1. C10H6Cl2N2O4 (P-1), biaxial ε_∥ = +1%, (001) plane: r²SCAN+D3(BJ) average volume per atom 12 Å³ per atom; vs lab value: unstrained C10H6Cl2N2O4 (P-1): volume = 12.24 Å³/atom (250 K, diffraction)